How well do first-principles methods describe NpTe (Fm-3m)?

Bulk modulus: calculated: DFT-LDA 74.12 GPa; r2SCAN meta-GGA 60 GPa; r2SCAN+rVV10 63 GPa; PET-OMat-S (machine-learned potential) 59.19 GPa; DFT (PBEsol) 66.42 GPa | lab: 62 GPa
Lattice constant a: calculated: DFT (PBEsol) 6.102 Å | lab: 6.198 Å (NaCl type); 6.204 Å (NaCl type, 298 K)